{"formula": "brannerite CdV₂O₆", "case": "(010)-plane biaxial strain: +3%", "xc": "PBEsol", "lattice constant a [angstrom]": 9.658, "b-axis length [angstrom]": 3.476, "unit-cell parameter c [angstrom]": 7.159, "volumetric mass density [g/cm³]": 4.666, "nearest-neighbor distance averaged over all atoms [angstrom]": 1.779, "shortest V nearest-neighbour distance [angstrom]": 1.666, "experiment": "CdV2O6 (C2/m): a = 9.37, c = 6.955 Å (powder X-ray diffraction, on the paper's own axes); unstrained CdV2O6 (C2/m): density 4280 kg/m³"}
{"formula": "Dy2Hf2O7", "sg": "Fd-3m", "xc": "PBEsol", "lattice constant a [angstrom]": 10.40, "volumetric mass density [g/cm³]": 9.370, "nearest-neighbor distance averaged over all atoms [angstrom]": 2.109, "shortest O nearest-neighbour distance [angstrom]": 2.055, "distance from oxygen to the furthest atom in its first coordination sphere [angstrom]": 2.252}
{"formula": "BaAl₂HfO₆", "sg": "P4/mmm, No. 123", "case": "external pressure of 10 GPa", "xc": "PBEsol", "lattice constant a [angstrom]": 3.678, "unit-cell parameter c [angstrom]": 7.314, "volumetric mass density [g/cm³]": 7.818, "nearest-neighbor distance averaged over all atoms [angstrom]": 1.965, "shortest Ba nearest-neighbour distance [angstrom]": 2.601, "distance from barium to the furthest atom in its first coordination sphere [angstrom]": 2.792}
{"formula": "ZnSiN₂", "sg": "R3m, No. 160", "case": "(0001)-plane biaxial strain: -1%", "xc": "PBE", "lattice constant a [angstrom]": 3.055, "unit-cell parameter c [angstrom]": 15.77, "volumetric mass density [g/cm³]": 4.750, "nearest-neighbor distance averaged over all atoms [angstrom]": 1.784, "shortest Zn nearest-neighbour distance [angstrom]": 1.946, "distance from zinc to the furthest atom in its first coordination sphere [angstrom]": 2.129}
{"formula": "Sr₂TiSnO₆", "sg": "Pmm2, No. 25", "xc": "PBEsol", "lattice constant a [angstrom]": 3.982, "b-axis length [angstrom]": 7.919, "unit-cell parameter c [angstrom]": 4.010, "volumetric mass density [g/cm³]": 5.750, "nearest-neighbor distance averaged over all atoms [angstrom]": 2.090, "shortest Sn nearest-neighbour distance [angstrom]": 1.991}
{"formula": "RuNi₃Si₈", "sg": "Cmmm, No. 65", "case": "(001)-plane biaxial strain: -1%", "xc": "PBEsol", "lattice constant a [angstrom]": 7.662, "b-axis length [angstrom]": 10.75, "unit-cell parameter c [angstrom]": 3.878, "volumetric mass density [g/cm³]": 5.215, "nearest-neighbor distance averaged over all atoms [angstrom]": 2.335, "shortest Ru nearest-neighbour distance [angstrom]": 2.382}
{"formula": "AgTaP₂", "sg": "R-3m, No. 166", "case": "external pressure of 10 GPa", "xc": "PBEsol", "lattice constant a [angstrom]": 3.043, "unit-cell parameter c [angstrom]": 22.84, "volumetric mass density [g/cm³]": 9.537, "nearest-neighbor distance averaged over all atoms [angstrom]": 2.541, "shortest P nearest-neighbour distance [angstrom]": 2.490, "distance from phosphorus to the furthest atom in its first coordination sphere [angstrom]": 3.043}
{"formula": "Zr₂TiSiO₈", "sg": "I-4m2, No. 119", "xc": "PBE", "lattice constant a [angstrom]": 6.769, "unit-cell parameter c [angstrom]": 6.225, "volumetric mass density [g/cm³]": 4.498, "nearest-neighbor distance averaged over all atoms [angstrom]": 1.797, "shortest O nearest-neighbour distance [angstrom]": 1.650, "distance from oxygen to the furthest atom in its first coordination sphere [angstrom]": 1.802}
{"formula": "HfTi₂Ni₃Sn₃", "sg": "Imm2, No. 44", "case": "-0.8% uniaxial strain parallel to [001]", "xc": "PBE", "lattice constant a [angstrom]": 4.257, "b-axis length [angstrom]": 12.76, "unit-cell parameter c [angstrom]": 5.965, "volumetric mass density [g/cm³]": 8.262, "nearest-neighbor distance averaged over all atoms [angstrom]": 2.567, "shortest Ni nearest-neighbour distance [angstrom]": 2.550}
{"formula": "Ni₂GeO₄", "sg": "Fd-3m, No. 227", "xc": "r2SCAN", "lattice constant a [angstrom]": 8.227, "volumetric mass density [g/cm³]": 6.061, "nearest-neighbor distance averaged over all atoms [angstrom]": 1.862, "shortest Ge nearest-neighbour distance [angstrom]": 1.786, "distance from germanium to the furthest atom in its first coordination sphere [angstrom]": 1.786, "experiment": "a = 8.221 Å (spinel)"}
{"formula": "Hf₃TiAlSi₃", "sg": "Pm, No. 6", "xc": "PBEsol", "lattice constant a [angstrom]": 5.240, "b-axis length [angstrom]": 3.719, "unit-cell parameter c [angstrom]": 6.852, "volumetric mass density [g/cm³]": 8.639, "nearest-neighbor distance averaged over all atoms [angstrom]": 2.549, "lattice parameter β (conventional cell) [°]": 90.81}
{"formula": "InGaO₃", "sg": "R-3, No. 148", "case": "(0001)-plane biaxial strain: -2%", "xc": "PBE", "lattice constant a [angstrom]": 5.192, "unit-cell parameter c [angstrom]": 14.54, "volumetric mass density [g/cm³]": 6.825, "nearest-neighbor distance averaged over all atoms [angstrom]": 1.990, "shortest O nearest-neighbour distance [angstrom]": 1.960, "distance from oxygen to the furthest atom in its first coordination sphere [angstrom]": 2.297}
{"formula": "rhombohedral double perovskite Ba₂BiTaO₆", "xc": "PBE", "lattice constant a [angstrom]": 6.148, "unit-cell parameter c [angstrom]": 14.85, "volumetric mass density [g/cm³]": 7.796, "nearest-neighbor distance averaged over all atoms [angstrom]": 2.196, "shortest O nearest-neighbour distance [angstrom]": 2.015, "distance from oxygen to the furthest atom in its first coordination sphere [angstrom]": 2.015}
{"formula": "Hf2ZrNbO8", "sg": "Pmm2", "case": "-1% uniaxial strain along [100]", "xc": "PBEsol", "lattice constant a [angstrom]": 3.520, "b-axis length [angstrom]": 3.576, "unit-cell parameter c [angstrom]": 10.20, "volumetric mass density [g/cm³]": 8.650, "nearest-neighbor distance averaged over all atoms [angstrom]": 2.053, "shortest Zr nearest-neighbour distance [angstrom]": 2.062}
{"formula": "Zn4SSe3", "sg": "Pmm2", "case": "at 4 GPa", "xc": "rev-vdW-DF2", "lattice constant a [angstrom]": 3.540, "b-axis length [angstrom]": 3.583, "unit-cell parameter c [angstrom]": 11.90, "volumetric mass density [g/cm³]": 5.837, "nearest-neighbor distance averaged over all atoms [angstrom]": 2.498, "shortest Se nearest-neighbour distance [angstrom]": 2.536}
{"formula": "ordered Sn₁.₅Ge₁.₅N₄", "sg": "Pm, No. 6", "case": "(001)-plane biaxial strain: -1.5%", "xc": "PBEsol", "lattice constant a [angstrom]": 8.033, "b-axis length [angstrom]": 3.206, "unit-cell parameter c [angstrom]": 8.373, "volumetric mass density [g/cm³]": 5.901, "nearest-neighbor distance averaged over all atoms [angstrom]": 1.905, "shortest Sn nearest-neighbour distance [angstrom]": 1.980}
{"formula": "TaSiC₂", "sg": "P6₃mc, No. 186", "xc": "PBEsol", "lattice constant a [angstrom]": 3.191, "unit-cell parameter c [angstrom]": 11.05, "volumetric mass density [g/cm³]": 7.941, "nearest-neighbor distance averaged over all atoms [angstrom]": 1.957}
{"formula": "NaCu₃O₂", "sg": "R-3m, No. 166", "xc": "PBEsol", "remark": "doubtful", "lattice constant a [angstrom]": 6.002}
{"formula": "Pt₃Pd₅Ge₈", "sg": "Pm, No. 6", "case": "(100)-plane biaxial strain: -0.5%", "xc": "PBE", "lattice constant a [angstrom]": 5.846, "b-axis length [angstrom]": 3.660, "unit-cell parameter c [angstrom]": 12.45, "volumetric mass density [g/cm³]": 10.58, "nearest-neighbor distance averaged over all atoms [angstrom]": 2.517, "shortest Pd nearest-neighbour distance [angstrom]": 2.512}
{"formula": "beta-GaAlO₃", "xc": "PBE", "lattice constant a [angstrom]": 12.16, "b-axis length [angstrom]": 2.992, "unit-cell parameter c [angstrom]": 5.785, "volumetric mass density [g/cm³]": 4.710, "nearest-neighbor distance averaged over all atoms [angstrom]": 1.866, "lattice parameter β (conventional cell) [°]": 104.3}
{"formula": "SiWO₅", "sg": "I4mm, No. 107", "case": "external pressure of 6 GPa", "xc": "PBE", "lattice constant a [angstrom]": 4.923, "unit-cell parameter c [angstrom]": 8.389, "volumetric mass density [g/cm³]": 4.768, "nearest-neighbor distance averaged over all atoms [angstrom]": 1.705, "shortest Si nearest-neighbour distance [angstrom]": 1.674, "distance from silicon to the furthest atom in its first coordination sphere [angstrom]": 1.701}
{"formula": "TiTaC₂", "sg": "R-3m, No. 166", "case": "(0001)-plane biaxial strain: +1%", "xc": "PBEsol", "lattice constant a [angstrom]": 3.128, "unit-cell parameter c [angstrom]": 15.02, "volumetric mass density [g/cm³]": 9.897, "nearest-neighbor distance averaged over all atoms [angstrom]": 2.192, "shortest Ti nearest-neighbour distance [angstrom]": 2.186, "distance from titanium to the furthest atom in its first coordination sphere [angstrom]": 2.186}
{"formula": "LiVNBr", "sg": "P-6m2, No. 187", "case": "external pressure of 2 GPa", "xc": "PBE+D3(BJ)", "lattice constant a [angstrom]": 3.002, "unit-cell parameter c [angstrom]": 12.35, "volumetric mass density [g/cm³]": 5.231, "nearest-neighbor distance averaged over all atoms [angstrom]": 2.185, "shortest V nearest-neighbour distance [angstrom]": 2.094, "distance from vanadium to the furthest atom in its first coordination sphere [angstrom]": 2.512}
{"formula": "ScGe₂SbTe₅", "sg": "P3m1, No. 156", "case": "(0001)-plane biaxial strain: -1%", "xc": "rev-vdW-DF2", "lattice constant a [angstrom]": 4.173, "unit-cell parameter c [angstrom]": 17.19, "volumetric mass density [g/cm³]": 6.087, "nearest-neighbor distance averaged over all atoms [angstrom]": 2.922, "shortest Sb nearest-neighbour distance [angstrom]": 2.966, "distance from antimony to the furthest atom in its first coordination sphere [angstrom]": 3.256}